PBE predicts that Al4P3As (Amm2) has a longitudinal sound speed in the polycrystalline material of 7.226 km/s, a transverse wave speed cT in a polycrystalline solid of 4.123 km/s and a Debye temperature from elastic constants of 490.6 K. Experimentally, SrCl2 (Fm-3m) has a longitudinal speed of sound of 4.122 km/s (fluorite), a transverse speed of sound of 2.25 km/s (195 K, orientational average) and a Debye temperature of 236.7 K (fluorite, single crystal, 298 K, from elastic constants, isotropic Hill average from single-crystal elastic constants, Brillouin scattering). LDA gives cubic SrCl2 a longitudinal sound speed in the polycrystalline material of 4.437 km/s, a transverse wave speed cT in a polycrystalline solid of 2.164 km/s and a Debye temperature from elastic constants of 242.9 K.